Calculated properties

Pt1 S1 Se3 Zr1, freestanding sheet, biaxial strain ε_∥ = +0.75%; DFT-PBEsol (remark: doubtful); valence band maximum below the vacuum level: 5.47 eV
beta-tridymite silica, [0001], [1-100] shear strain component = +2.25%; CHGNet 0.3.0 (machine-learned potential); strain energy: 1.067 meV atom⁻¹; shear stress: 0.883 GPa
hcp titanium, (10-10) plane strained biaxially by -2.4%; DFT (LDA); N(E) within ~0.2 eV of E_F: 1.139 states/eV per atom; Fermi velocity averaged over the Fermi surface: 2.513 10⁵ m/s; strain energy: 12.69 meV atom⁻¹; mean in-plane normal stress in the tension-positive convention: -4.176 GPa
Co6 Nb1 W1 in P-6m2, hexagonal, (0001) plane strained biaxially by +2.4%; DFT-PBEsol; length of lattice vector a: 5.188 Å; c: 4.002 Å; ρ_calc: 11.22 g/cm3; average nearest-neighbor distance: 2.474 Å; minimum distance from Nb to its nearest neighbors: 2.552 Å; longest center-to-vertex distance in the Nb coordination polyhedron: 2.595 Å
Nb2 O8 Ti1 V1 in Cm, monoclinic; MACE-MPA-0 (machine-learned potential); mean atomic volume: 13.5 A^3/atom
LaZrBr2 in R3m, +1% biaxial strain in the (0001) plane, other dimensions held; PBE+D3(BJ); Fermi velocity averaged over the Fermi surface: 0.970 10⁵ m/s; strain energy: 1.437 meV atom⁻¹; mean in-plane normal stress in the tension-positive convention: 0.774 GPa
NaHg2 in P6/mmm; DFT-PBEsol; mean atomic volume: 23.3 A^3/atom [experimental value: volume = 23.58 Å³/atom (diffraction)]
SnZn4SeTe4 in R3m; DFT-PBEsol; formation energy: -0.21 eV/atom
h-TiAl2; WC; N(E) within ~0.2 eV of E_F: 0.441 states/eV per atom
GaAl6N7 in R3m, -1.5% biaxial strain in the (0001) plane; DFT (LDA); calculated direct band gap: 3.439 eV
Cd3 Ga2 O8 Sn1 in Cm, monoclinic; MACE-MPA-0 (machine-learned potential); formation energy: -1.59 eV/atom
Ca2 Mg1 O6 Zn3 in R3, rhombohedral, (0001) plane strained biaxially by -1%; SevenNet-0 (machine-learned potential); mean atomic volume: 13.9 A^3/atom
Mo1 O8 Ta1 V1 in P1, triclinic; PET-OMat-S (machine-learned potential); mean atomic volume: 13.8 A^3/atom
CoNi3B2 in Fmm2, +1.5% biaxial strain in the (001) plane; DFT-PBE; N(E) within ~0.2 eV of E_F: 0.711 states/eV per atom; spin polarisation in the vicinity of the Fermi level: -15.92 %; maximum atom-resolved spin moment: 0.781 μB; strain energy: 5.141 meV atom⁻¹; mean in-plane normal stress in the tension-positive convention: 6.311 GPa
Hf1 N6 Ti4 Zr1 in C2/m, monoclinic; optB88-vdW (remark: doubtful: it includes the strain energy of another functional's geometry); formation energy: -2.02 eV/atom
SnSSe in P2/m, +2% uniaxial strain along [001]; PBE+D3(BJ) (remark: doubtful: the pseudopotential, basis or grid may have caused an error); lowest zone-center optical phonon frequency (negative if imaginary): 65.27 cm^-1
B1 La1 O6 Sc2 in R32, rhombohedral; MACE-MPA-0 (machine-learned potential); Voigt–Reuss–Hill shear modulus: 39.41 GPa; Young's modulus (Voigt–Reuss–Hill average): 106.2 GPa; elastic tensor component C11: 209.2 GPa; elastic tensor component C12: 117.7 GPa; elastic tensor component C13: 57.99 GPa; elastic tensor component C33: 174.3 GPa
Hf3 Ru2 in P63/m, hexagonal; DFT-r2SCAN (remark: doubtful); N(E) within ~0.2 eV of E_F: 0.672 states/eV per atom
Ge3 N8 Si2 Sn1 in Pm, monoclinic, -0.75% strain applied along the [100] axis; DFT-PBE (remark: doubtful: the result may have an error that comes from the set-up or the analysis); longest center-to-vertex distance in the N coordination polyhedron: 2.011 Å
Al2 Ga1 N4 Sc1 in P3m1, trigonal, +1.5% biaxial (0001) strain at constant perpendicular cell length; PET-MAD-S 1.6 (machine-learned potential); strain energy: 7.013 meV atom⁻¹; mean in-plane normal stress in the tension-positive convention: 6.243 GPa
Co3 Fe2 Ni1 in P3m1, trigonal, +3% biaxial (11-20) strain at constant perpendicular cell length; DFT (LDA); N(E) within ~0.2 eV of E_F: 1.206 states/eV per atom; spin polarisation in the vicinity of the Fermi level: -70.26 %; maximum atom-resolved spin moment: 2.584 μB
Be12 Pt1 in I4/mmm, tetragonal, +0.75% strain applied along the [001] axis; DFT-PBE; mean strain normal to the load axis: -0.069 %
La1 Pd2 Si2 in I4/mmm, tetragonal; DFT-PBE; mean atomic volume: 18.5 A^3/atom
3R-tungsten disulfide, -3.6% biaxial (0001) strain at constant perpendicular cell length; PBE+D3(BJ); calculated direct band gap: 2.135 eV [experimental value: unstrained WS2 (3R, R3m): smallest direct gap = 2.06 eV (77 K, A exciton transition energy, exciton binding not added)]